Simulation summary

| Crystal | Symmetry | Case | observed | Functional | Calculated bandgap [eV] |
|---|---|---|---|---|---|
| Rb2Zn2OSe2 | C2/m | +2% uniaxial strain along [100], other dimensions held | - | PBEsol+D3(BJ)+U | 1.9 |
| cubic AlRh | P2$_1$3 | - | - | AM05 | 0.0 |
| orthorhombic CuNiRuTa | Pmmm | - | - | r²SCAN+rVV10 | 0.0 |
| tetragonal AgRhCa$_2$N | P4/mmm | - | - | SG4 | 0.0 |
| orthorhombic AlLaSe$_2$ | Pmn2$_1$ | - | - | HISS | 1.8 |
| half-Heusler SnRhNb | - | - | - | QSGW | 1.3 |
| Nb6WPt | I4/mmm | - | - | HSE | 0.0 |
| ZrFePt2 | C2/m | - | - | PBEsol+DMFT | 0.0 |
| LiInRuH6 | P312 | - | - | HSE | 2.9 |
| tetragonal Ag$_2$MgGeSe$_4$ | I$\bar{4}$ | - | - | r²SCAN+D3(BJ)-ATM | 1.0 |
| β-Ga$_2$O$_3$ | - | -2.4% [100] uniaxial strain | unstrained Ga2O3 (β, C2/m): band gap = 4.6 eV | HSE | 4.2 |
| trigonal W$_2$ReV$_3$P$_6$ | P$\bar{3}$1m | - | - | PBEsol+DMFT | 0.0 |
| Ag2Ga2S3Te | C2 | +1.5% biaxial strain in the (010) plane, other dimensions held | - | revPBE0 | 2.5 |
| fluorite-type PtGa2 | Fm-3m | - | band gap = 0 eV (CaF2 type, a metal, no gap) | HSE | 0.0 |
| tetragonal Ge$_2$STe | I$\bar{4}$2d | - | - | r²SCAN | 0.0 |
| tetragonal Al$_2$CdSe$_4$ | I$\bar{4}$2m | keeping the CuAl$_2$Se$_4$ lattice | unstrained Al2CdSe4 (I-4): band gap = 3.08 eV (13 K, optical energy gap) | LDA | 1.9 |